DFT results

Formula, Symmetry, Case, Method, Remark, Result, experimental value
Al3Ga2InN6, Cm, -, r2SCAN meta-GGA, doubtful, reciprocal of the direction-averaged inverse hole effective mass 0.757 m_e, -
PtIn2, Fm-3m, -, DFT (PBEsol), -, V/N 21.6 Å^3/atom, volume 21.48 Å³/atom (diffraction)
ZnGe2SiO5, P3m1, -, rev-vdW-DF2, -, formation energy per atom -1.45 eV per atom, -
Sn2Cu2AgNi3, Cmmm, ε_biax = -0.8% in the (100) plane, DFT (PBE), -, strain-induced change in total energy 0.857 meV atom⁻¹; direction-averaged in-plane stress σip (positive for tension) -1.228 GPa, -
2H-vanadium disulfide, P6_3/mmc, in the unit cell of TaS2, PBE+D3(BJ), -, magnetization M 0.27 μB per atom, -
Si3C2Ge, P3m1, -, PET-OMat-S (machine-learned potential), -, arithmetic mean of the Voigt and Reuss shear moduli 53.18 GPa; Young's modulus E in the Hill approximation 140.8 GPa; elastic tensor component C11 210.2 GPa; elastic tensor component C12 75.86 GPa; elastic tensor component C13 101.1 GPa; elastic tensor component C33 231.8 GPa, -
hexagonal boron nitride, -, uniaxial strain ε = -1.6% along [11-20], GW (G0W0 from PBE), -, computed energy band gap 5.13 eV, "unstrained BN (hexagonal, P63/mmc): band gap 5.9 eV (direct)"
Ga9Fe3Dy, C2/m, -, DFT (PBE), -, V/N 15.4 Å^3/atom, -
GeSi5, I-4m2, -1% biaxial strain in the (110) plane, PET-MAD-S 1.6 (machine-learned potential), -, strain-induced change in total energy 1.773 meV atom⁻¹; direction-averaged in-plane stress σip (positive for tension) -1.438 GPa, -
SnGeSiN4, Pm, ε_biax = -1.2% in the (100) plane, DFT (PBEsol), -, V/N 12.7 Å^3/atom, -
molybdenum disulfide, -, "sheet, in-plane uniaxial ε = +1.5%, ⊥ shortest lattice translation, other dimensions kept constant", DFT (PBE), -, electron affinity χ 4.36 eV, -
TiHfO6, -, sheet, DFT (PBEsol), -, formation energy per atom -2.39 eV per atom, -
Mo2WN3, C2/m, -, DFT (PBEsol), without LO-TO splitting, maximum zone-center phonon frequency (no LO-TO splitting) 632 1/cm, -
Ni2PtFe, P-3m1, -, PET-OMat-S (machine-learned potential), -, elastic tensor component C44 57.67 GPa; Poisson's ratio (Voigt–Reuss–Hill average) 0.340; longitudinal wave speed cL in a polycrystal 4.922 km/s; polycrystalline transverse sound velocity 2.425 km/s; Debye temperature (elastic) 348.9 K, -
Cd2SeTe, R3m, ε_biax = +2% in the (0001) plane, PBE+D3(BJ), -, strain-induced change in total energy 5.630 meV atom⁻¹; direction-averaged in-plane stress σip (positive for tension) 1.379 GPa, -
BaYAs, I4/mmm, -1% biaxial strain in the (110) plane, DFT (PBE), -, density of electronic states g(E) within roughly 0.2 eV on either side of the Fermi level 1.020 states/eV per atom; strain-induced change in total energy 2.238 meV atom⁻¹; direction-averaged in-plane stress σip (positive for tension) -1.249 GPa, -